## MgCdHg2Te4 (Pmm2), +0.75% uniaxial strain along [001]
DFT (r2SCAN) results
computed direct gap Eg,dir: 0.628 eV

## HfS2, two-dimensional (2D) nanosheet
WC+SOC results
computed direct gap Eg,dir: 1.848 eV

## BaZr2O5 (C2/m)
DFT (PBEsol) results
computed direct gap Eg,dir: 3.343 eV

## monoclinic LiBO2, uniaxially strained by -2.25% along [001], zero transverse strain
HSE06@PBE results
computed direct gap Eg,dir: 7.581 eV
expt.: unstrained LiBO2 (P21/c): optical gap 7.56 eV (vacuum-UV transmission cutoff)

## CaMgF4 (Pmn21)
HSE06@PBE results
computed direct gap Eg,dir: 8.550 eV

## GaZnInO4 (R3m)
DFT (PBEsol) results
computed direct gap Eg,dir: 1.172 eV
expt.: GaZnInO4 (R-3m): band gap 3.5 eV (single crystal)

## Sn2Ge2SeTe3 (Cm), +1.6% uniaxial strain along [001]
AM05 results
computed direct gap Eg,dir: 0.407 eV

## Pb3SSe2 (P-3m1)
hybrid DFT (HSE06) results
computed direct gap Eg,dir: 0.897 eV

## TaO2F (P4/mmm)
DFT (PBEsol) results
computed direct gap Eg,dir: 2.483 eV
expt.: TaO2F (Pm-3m): optical gap 4.1 eV (powder, diffuse reflectance)

## GeBi2Sb2I2 (R-3m)
DFT-LDA results
computed direct gap Eg,dir: 0.344 eV

## ordered Ga0.4Al0.6As (I-4m2), (001) biaxial strain, ε = -0.8%
DFT (PBE) results
computed direct gap Eg,dir: 1.033 eV

## spinel MgIn2O4 (Fd-3m)
B3LYP results
computed direct gap Eg,dir: 3.912 eV

## P2O3 (Fd-3m)
rev-vdW-DF2 results
computed direct gap Eg,dir: 4.153 eV

## SrCa2F6 (P-3m1), -3.6% biaxial strain parallel to (0001), zero out-of-plane strain
HSE06@PBE results
computed direct gap Eg,dir: 9.914 eV

## pseudobrookite-type MgTi2O5, (001) biaxial strain, ε = +0.5%
DFT (PBE) results
computed direct gap Eg,dir: 2.783 eV
expt.: unstrained MgTi2O5 (pseudobrookite, Cmcm): band gap 3.4 eV

## SiO2 (P3121), 5 GPa
PBEsol0 results
computed direct gap Eg,dir: 8.628 eV
expt.: SiO2 (P42/mnm) at ambient pressure: optical gap 8.75 eV (single crystal, 290 K, optical absorption threshold)

## Mg2Zn2S2SeTe (P1), (001) biaxial strain, ε = -3%
HSE06@PBE results
computed direct gap Eg,dir: 2.611 eV

## LaAs (F-43m)
hybrid DFT (HSE06) results
computed direct gap Eg,dir: 1.997 eV

## ordered Ga0.75Al0.25As (Pmm2)
HSE06@PBE results
computed direct gap Eg,dir: 1.567 eV
expt.: Ga0.75Al0.25As (alloy, F-43m): band gap 1.81 eV (film, 300 K, direct, reflectivity)

## Ga3AlP2As2 (Pmm2), uniaxially strained by +2% along [001], zero transverse strain
PBE+D3 results
computed direct gap Eg,dir: 0.909 eV

## Pb6S5Se (C2/m), (100) biaxial strain, ε = +3%
DFT (PBE) results
computed direct gap Eg,dir: 0.200 eV

## ordered Mg0.4Zn0.6O (R-3m), 9 GPa
DFT-LDA results
computed direct gap Eg,dir: 2.487 eV
expt.: Mg0.4Zn0.6O (alloy, wurtzite, P63mc): optical gap 4.35 eV (film, 298 K, direct-gap plot, excitonic edge, barrier layer, optical transmittance)

## PbSrNF (R3m)
PBE+SOC results
computed direct gap Eg,dir: 1.307 eV

## GeSi2O6 (C2)
PBE+SOC results
computed direct gap Eg,dir: 4.742 eV

## tetragonal BiOCl (P4/nmm), -1% uniaxial strain along [001]
HSE06@PBE results
computed direct gap Eg,dir: 4.037 eV
expt.: unstrained BiOCl (P4/nmm): smallest direct gap 3.5 eV (298 K, optical absorption)

## Ba3Hf2O7 (I4/mmm), 1.5 GPa
DFT (PBEsol) results
computed direct gap Eg,dir: 3.742 eV

## SnGeSi4 (Imm2), -2.25% biaxial strain parallel to (001), zero out-of-plane strain
HSE06@PBE results
remark: doubtful: the step to a band edge, which was taken from another method's bands, may not hold here
computed direct gap Eg,dir: 0.914 eV

## GeTe (Cmcm)
HSE06@PBE results
computed direct gap Eg,dir: 0.853 eV

## InGaAl6N8 (Pm), uniaxial strain ∥ [010]: -2.4%
HSE06@PBE results
computed direct gap Eg,dir: 3.654 eV

## LiLaSn2O6 (I-42m)
DFT (PBEsol) results
computed direct gap Eg,dir: 2.194 eV

## MgSnN2 (P3m1)
HSEsol results
computed direct gap Eg,dir: 0.538 eV
expt.: MgSnN2 (alloy, Fm-3m): band gap 2.3 eV

## InGaSe2, sheet, +1% biaxial strain in its plane
GLLB-SC results
computed direct gap Eg,dir: 2.837 eV